Q: What does r²SCAN give for KLaZr2Se6 in P4/mmm (at p = 1.5 GPa)?
A: The calculated energy gap is 0.2 eV.

Task: estimate the GFN1-xTB (tight binding) result for Si3CGe2 in Imm2 (+2% strain applied along the [010] axis).
Answer: atomic volume 18 Å³/atom

Task: estimate the r²SCAN+rVV10 result for W3SnS5Se3 in P3m1.
Answer: average DOS within approximately ±0.4 eV of the Fermi level 0.162 states/eV per atom

Task: estimate the SevenNet-l3i5 (machine-learned potential) result for BiInGa2O6 in R-3 (R-3 order with 100% unlike pairs).
Answer: atomic volume 12 Å³/atom

Q: What does MACE-MPA-0 (machine-learned potential) give for WVO4 in P2_1/c?
A: The atomic volume is 12 Å³/atom.

Q: What does PET-MAD-S 1.6 (machine-learned potential) give for Au3CuSn4 in P2/m?
A: The E_f is -0.1 eV atom⁻¹.

Task: estimate the PBE0@PBE result for lithium niobate in Cc (at p = 12 GPa).
Answer: calculated minimum direct energy gap 6.401 eV
When LiNbO3 (R3c) at ambient pressure is measured, the smallest direct gap is 4.0 eV (single crystal, 298 K, direct transition).

Task: estimate the SevenNet-l3i5 (machine-learned potential) result for Ga2PAs in Pm (+2.4% biaxial strain in (010), no Poisson relaxation).
Answer: energy relative to the unstrained structure 11.88 meV atom⁻¹ and mean biaxial stress (tension positive) 3.422 GPa

Task: estimate the GGA-PBE result for MgCuN in F-43m.
Answer: E_f 0.0 eV atom⁻¹

Task: estimate the PBE+D3 result for γ-tellurium dioxide.
Answer: calculated minimum direct energy gap 3.031 eV
In experiments on TeO2 (alpha-TeO2 (paratellurite), P41212), the smallest direct gap is 3.79 eV (powder, diffuse reflectance spectroscopy).

Q: What does GGA-PBEsol give for cubic SZO (at p = 3 GPa)?
A: The unit-cell edge length a is 4.110 Å, the density ρ is 5.427 g/cm3, the average distance from each atom to its closest neighbor is 2.225 Å, the min. Sr–1NN distance is 2.906 Å, the maximum first-shell bond length around strontium is 2.906 Å and the relative volume change is -1.737 %.
Measurements on SrZrO3 (cubic perovskite, Pm-3m) at ambient pressure find a = 4.154 Å. Measurements on SrZrO3 (cubic, Pm-3m) at ambient pressure find a density of 5.48 g/cm³ (theoretical density).

Q: What does r²SCAN give for Hf3ZrO8 in Pm-3m?
A: The average electron effective mass is 0.91 m_0.

Task: estimate the r²SCAN result for Zr2Ti3N5 in C2/m (at p = 3 GPa).
Answer: unit-cell edge length a 10.28 Å, cell parameter along the b axis 3.097 Å, c 7.585 Å, density ρ 6.252 g/cm3, average distance from each atom to its closest neighbor 2.121 Å and min. Zr–1NN distance 2.188 Å

Task: estimate the GGA-PBEsol result for a nanosheet of NbWS4.
Answer: unit-cell edge length a 3.233 Å, cell parameter along the b axis 5.614 Å, average distance from each atom to its closest neighbor 2.411 Å and distance between the outermost atomic planes 3.130 Å

Q: What does GGA-PBE give for K2Li8NbVO10 in P1 (remark: doubtful: it includes the strain energy of another functional's geometry)?
A: The E_f is -2.2 eV atom⁻¹.

Q: What does SevenNet-l3i5 (machine-learned potential) give for In2Ga2N3Sb in P1?
A: The GH is 13.46 GPa, the aggregate Young's modulus Y (VRH) is 36.36 GPa, the ν_VRH is 0.350, the aggregate compressional wave velocity VP is 3.145 km/s, the shear sound speed (polycrystalline) is 1.509 km/s and the elastic Debye temperature θD is 190.3 K.

Task: estimate the WC result for La-123 in Pmmm ((001) in-plane biaxial strain of -2%).
Answer: average DOS within approximately ±0.4 eV of the Fermi level 0.449 states/eV per atom

Task: estimate the WC result for rock-salt CsBr in Fm-3m (remark: without LO-TO splitting).
Answer: highest Γ-point phonon frequency 70 cm⁻¹
When CsBr (Pm-3m) is measured, the highest zone-centre phonon is 76.39 cm⁻¹ (measured phonon dispersion).

Task: estimate the SevenNet-0+D3(BJ) (machine-learned potential) result for WSSe in P3m1 (+2.4% biaxial strain in the (0001) plane).
Answer: energy relative to the unstrained structure 16.32 meV atom⁻¹ and mean biaxial stress (tension positive) 5.608 GPa

Q: What does LDA give for NbMoS4 in P-6m2?
A: The average DOS within approximately ±0.2 eV of the Fermi level is 0.428 states/eV per atom.

Task: estimate the HSE06 result for PbSrTi2O6 in P4/mmm.
Answer: calculated energy gap 2.7 eV
When Pb0.5Sr0.5TiO3 (alloy) is measured, the optical gap is 3.55 eV (film).

Q: What does GGA-PBE give for MnRh6Co in P-6m2?
A: The total magnetic moment per atom is 0.0 μB/atom.

Task: estimate the PBE+D3(BJ) result for 1T-HfSe2 in P-3m1 (+1.5% shear strain between [11-20] and [0001]).
Answer: average distance from each atom to its closest neighbor 2.665 Å, min. Hf–1NN distance 2.665 Å and maximum first-shell bond length around hafnium 2.667 Å

Q: What does optB86b-vdW give for PdNiGeSi in Pm (+0.8% strain applied along the [100] axis)?
A: The calculated energy gap is 0.0 eV.